Computed values

rock salt CTi (space group Fm-3m) (biaxially strained by -1.6% in the (001) plane) was studied in GGA-PBEsol, where its volumetric mass density equals 5.152 g/cm^3, its mean distance to the closest neighbouring atom equals 2.112 Å, its minimum distance from C to its nearest neighbors equals 2.112 Å, its longest C–neighbour distance in the first coordination sphere equals 2.163 Å and its (001) out-of-plane strain equals 0.758 %. Experiment gives unstrained CTi (cubic, Fm-3m) a density of 4.93 g/cm³ (293 K).

Within GGA-PBEsol, MoTaTi (space group P3m1) is found to have a volumetric mass density of 11.03 g/cm^3, a mean distance to the closest neighbouring atom of 2.712 Å, an a-axis lattice constant of 4.468 Å, a unit cell dimension c of 2.828 Å and an average distance from the Ti site to its 8 nearest neighbors of 2.785 Å.

AlLi2Rh (space group F-43m) was studied in GGA-PBEsol, where its volumetric mass density equals 4.568 g/cm^3, its mean distance to the closest neighbouring atom equals 2.570 Å, its a-axis lattice constant equals 5.935 Å and its average distance from the Al site to its 8 nearest neighbors equals 2.570 Å. Experiment gives it a = 6.011 Å (diffraction).

zircon-type O4PY was studied in GGA-PBEsol, where its volumetric mass density equals 4.292 g/cm^3, its mean distance to the closest neighbouring atom equals 1.673 Å, its a-axis lattice constant equals 6.883 Å, its unit cell dimension c equals 6.006 Å and its average distance from the Y site to its 8 nearest neighbors equals 2.332 Å. In the lab, it shows a density of 4.307 g/cm³ (xenotime (zircon type), 299 K, X-ray diffraction) and a = 6.882, c = 6.018 Å (zircon).

Within GGA-PBEsol, galena (PbS) (space group Fm-3m) (started as Pmmn) is found to have a volumetric mass density of 7.729 g/cm^3, a mean distance to the closest neighbouring atom of 2.951 Å, an a-axis lattice constant of 5.902 Å and a smallest separation between any lead atom and another atom of 2.951 Å. Measurements on it find a density of 7.6 g/cm³ (cubic, 298 K) and a = 5.94 Å (cubic).

Hf3MoN4 (space group P-6m2) was studied in GGA-PBEsol, where its volumetric mass density equals 12.98 g/cm^3, its mean distance to the closest neighbouring atom equals 2.212 Å, its a-axis lattice constant equals 3.055 Å, its unit cell dimension c equals 10.88 Å and its average distance from the Mo site to its 6 nearest neighbors equals 2.189 Å.

Within GGA-PBEsol, CHf2Ru (space group P63/mmc) is found to have a volumetric mass density of 13.21 g/cm^3, a mean distance to the closest neighbouring atom of 2.388 Å, an a-axis lattice constant of 3.174 Å, a unit cell dimension c of 13.55 Å and an average distance from the Hf site to its 3 nearest neighbors of 2.266 Å.

Within GGA-PBEsol, fluorite-type H2Lu (space group Fm-3m) is found to have a volumetric mass density of 9.613 g/cm^3, a mean distance to the closest neighbouring atom of 2.149 Å, an a-axis lattice constant of 4.964 Å and an average distance from the Lu site to its 8 nearest neighbors of 2.149 Å. Experimentally, it has a density of 9.22 g/cm³ (fluorite) and a = 5.033 Å (fluorite type).

Within GGA-PBEsol, antifluorite ORb2 (space group Fm-3m) is found to have a volumetric mass density of 4.152 g/cm^3, a mean distance to the closest neighbouring atom of 2.896 Å, an a-axis lattice constant of 6.687 Å and an average distance from the Rb site to its 4 nearest neighbors of 2.896 Å. Experiment gives it a density of 4 g/cm³ and a = 6.74 Å (fluorite, X-ray diffraction).

Within GGA-PBEsol, ordered Si0.5Sn0.5 (space group Imm2) is found to have a volumetric mass density of 4.301 g/cm^3, a mean distance to the closest neighbouring atom of 2.477 Å, an a-axis lattice constant of 4.237 Å, a lattice constant b of 7.328 Å, a unit cell dimension c of 7.300 Å and an average distance from the Sn site to its 4 nearest neighbors of 2.660 Å.

Within GGA-PBEsol, Cu (biaxially strained by -0.8% in the (001) plane) is found to have a volumetric mass density of 9.376 g/cm^3, a mean distance to the closest neighbouring atom of 2.499 Å, a minimum distance from Cu to its nearest neighbors of 2.499 Å, a longest Cu–neighbour distance in the first coordination sphere of 2.524 Å and a (001) out-of-plane strain of 1.154 %. Experiment gives unstrained Cu (Fm-3m) a density of 8900 kg/m³, or 8.9 g/cm³ (300 K).

Within GGA-PBEsol, AuPdSbSi (space group P3m1) is found to have a volumetric mass density of 9.822 g/cm^3, a mean distance to the closest neighbouring atom of 2.612 Å, an a-axis lattice constant of 3.969 Å, a unit cell dimension c of 5.616 Å and an average distance from the Si site to its 6 nearest neighbors of 2.646 Å.

AsCNaO (space group R3m) was studied in GGA-PBEsol, where its volumetric mass density equals 1.755 g/cm^3, its mean distance to the closest neighbouring atom equals 1.768 Å, its a-axis lattice constant equals 5.061 Å and its average distance from the As site to its first coordination shell equals 1.771 Å.

Within GGA-PBEsol, BeZnSe2 (space group P-4m2) is found to have a volumetric mass density of 4.951 g/cm^3, a mean distance to the closest neighbouring atom of 2.292 Å, an average distance from Zn to its 4 nearest neighbors of 2.415 Å and an average distance from Be to its 4 nearest neighbors of 2.251 Å.

Within GGA-PBEsol, cubic BaF2 (space group Fm-3m) (+1.2% axial strain in the [001] direction) is found to have a volumetric mass density of 4.952 g/cm^3, a mean distance to the closest neighbouring atom of 2.673 Å, a minimum distance from F to its nearest neighbors of 2.673 Å, a longest F–neighbour distance in the first coordination sphere of 2.673 Å and a strain averaged over the two transverse directions of -0.383 %. As measured, unstrained BaF2 (Fm-3m) has a density of 4.828 g/cm³.

Cu2Pt (space group Fd-3m) was studied in GGA-PBEsol, where its volumetric mass density equals 14.32 g/cm^3, its mean distance to the closest neighbouring atom equals 2.500 Å, its a-axis lattice constant equals 6.685 Å and its average distance from the Pt site to its 16 nearest neighbors equals 2.802 Å.

Within GGA-PBEsol, hcp Li (space group P63/mmc) (-3% uniaxial strain along [0001]) is found to have a volumetric mass density of 0.577 g/cm^3. Experimentally, unstrained Li (hcp, P63/mmc) has a density of 0.544 g/cm³ (78 K, X-ray diffraction).

Within GGA-PBEsol, Ti2CuIn (space group I4/mmm) is found to have a volumetric mass density of 7.095 g/cm^3, a mean distance to the closest neighbouring atom of 2.790 Å, an a-axis lattice constant of 3.946 Å, a unit cell dimension c of 8.239 Å and an average distance from the In site to its 12 nearest neighbors of 2.832 Å.

zinc-blende BP (space group F-43m) (-0.5% uniaxial strain along [110]) was studied in GGA-PBEsol, where its volumetric mass density equals 3.015 g/cm^3, its mean distance to the closest neighbouring atom equals 1.953 Å, its minimum distance from P to its nearest neighbors equals 1.953 Å, its longest P–neighbour distance in the first coordination sphere equals 1.957 Å and its strain averaged over the two transverse directions equals 0.061 %. In experiments on unstrained BP (cubic, F-43m), the density is 2.9 g/cm³ (298 K).

Within GGA-PBEsol, Hf2Pd (space group I4/mmm) is found to have a volumetric mass density of 13.63 g/cm^3, a mean distance to the closest neighbouring atom of 2.852 Å, an a-axis lattice constant of 3.254 Å, a unit cell dimension c of 10.66 Å and an average distance from the Pd site to its 12 nearest neighbors of 2.986 Å. When Hf2Pd (I4/mmm) is measured, a = 3.251, c = 11.061 Å (C11b).

TaWAl4 (space group P4/mmm) was studied in GGA-PBEsol, where its volumetric mass density equals 8.368 g/cm^3, its mean distance to the closest neighbouring atom equals 2.702 Å, its a-axis lattice constant equals 3.168 Å, its unit cell dimension c equals 9.345 Å and its average distance from the Al site to its 10 nearest neighbors equals 2.788 Å.

La4P3Te (space group Pm-3m) was studied in GGA-PBEsol, where its volumetric mass density equals 5.711 g/cm^3, its mean distance to the closest neighbouring atom equals 3.044 Å, its a-axis lattice constant equals 6.088 Å, its average distance from Te to its 6 nearest neighbors equals 3.044 Å and its average distance from P to its 6 nearest neighbors equals 3.044 Å.

Within GGA-PBEsol, BaH2 (space group Fm-3m) is found to have a volumetric mass density of 3.783 g/cm^3, a mean distance to the closest neighbouring atom of 2.708 Å, an a-axis lattice constant of 6.254 Å and an average distance from the H site to its 4 nearest neighbors of 2.708 Å. Experimentally, BaH2 (Pnma) has a density of 4.21 g/cm³ (298 K).

Within rev-vdW-DF2, BN (space group P63/mmc) is found to have a volumetric mass density of 3.788 g/cm^3, a mean distance to the closest neighbouring atom of 1.759 Å, an a-axis lattice constant of 2.498 Å, a unit cell dimension c of 4.025 Å and a smallest separation between any boron atom and another atom of 1.759 Å. As measured, BN (cubic (borazon), F-43m) has a density of 3.45 g/cm³ (single crystal).